Task: estimate the GGA-PBEsol result for cubic CaTiO3 (Pm-3m) (remark: without LO-TO splitting).
Answer: highest Γ-point phonon frequency 586 cm^-1

Task: estimate the SevenNet-l3i5 (machine-learned potential) result for Na4CaCS (P-6m2) (remark: without LO-TO splitting).
Answer: highest Γ-point phonon frequency 310 cm^-1

Q: What does GGA-PBE give for B2 ruthenium monoaluminide (uniaxial [111] strain of +2%) (remark: without LO-TO splitting)?
A: The highest Γ-point phonon frequency is 314 cm^-1.

Experiment gives GaSb (F-43m) a highest zone-centre phonon of 226 cm⁻¹ (by Raman scattering, on a bulk sample).
Task: estimate the vdW-DF2 result for gallium(III) antimonide (remark: without LO-TO splitting).
Answer: highest Γ-point phonon frequency 182 cm^-1

As measured, Cs2NaYCl6 (Fm-3m) has a highest zone-centre phonon of 285 cm⁻¹ (Raman spectroscopy).
Q: What does GGA-PBEsol give for double perovskite dicesium sodium yttrium hexachloride (remark: without LO-TO splitting)?
A: The highest Γ-point phonon frequency is 283 cm^-1.

Task: estimate the GGA-PBEsol result for TiNbSe4 (Cmmm) (remark: without LO-TO splitting).
Answer: highest Γ-point phonon frequency 328 cm^-1

Task: estimate the PET-OMat-S (machine-learned potential) result for Pt2PdNiGe4 (Pm) (remark: without LO-TO splitting).
Answer: highest Γ-point phonon frequency 248 cm^-1

Task: estimate the PET-OMAD-S (machine-learned potential) result for tetragonal HgN2Ti2 (P4mm, no. 99) (remark: without LO-TO splitting).
Answer: highest Γ-point phonon frequency 657 cm^-1

Q: What does GGA-PBE give for BaCa2PbO (P4/mmm) (-0.5% biaxial strain in the (100) plane) (remark: without LO-TO splitting)?
A: The highest Γ-point phonon frequency is 289 cm^-1.

Task: estimate the GGA-PBEsol result for LiNbO2 (P63/mmc) (remark: without LO-TO splitting).
Answer: highest Γ-point phonon frequency 704 cm^-1

Experiment gives BaTiO3 (Amm2) at ambient pressure a highest zone-centre phonon of 532 cm⁻¹ (Raman scattering).
Task: estimate the GGA-PBE result for orthorhombic barium titanium oxide (Amm2, no. 38) (at a pressure of 9 GPa) (remark: without LO-TO splitting).
Answer: highest Γ-point phonon frequency 512 cm^-1

Task: estimate the GGA-PBE result for tetragonal Ba2OPbSr (P4/mmm, no. 123) (remark: without LO-TO splitting).
Answer: highest Γ-point phonon frequency 189 cm^-1

Q: What does LDA give for monoclinic PdReS4 (P2/m, no. 10) (remark: without LO-TO splitting)?
A: The highest Γ-point phonon frequency is 393 cm^-1.

Q: What does GGA-PBEsol give for a nanosheet of H2O2Zn (+1% in-plane biaxial strain) (remark: without LO-TO splitting)?
A: The highest Γ-point phonon frequency is 3778 cm^-1.

Task: estimate the PBE+D3(BJ) result for trigonal Mo2Se3Te (P3m1, no. 156) (+0.75% biaxial strain parallel to (0001)) (remark: without LO-TO splitting).
Answer: highest Γ-point phonon frequency 340 cm^-1

As measured, ScN (Fm-3m) has a highest zone-centre phonon of 340.7 cm⁻¹ (film, spectroscopic ellipsometry).
Q: What does GGA-PBEsol give for h-scandium(III) nitride (P63/mmc, no. 194) (uniaxial [0001] strain of -1%) (remark: without LO-TO splitting)?
A: The highest Γ-point phonon frequency is 512 cm^-1.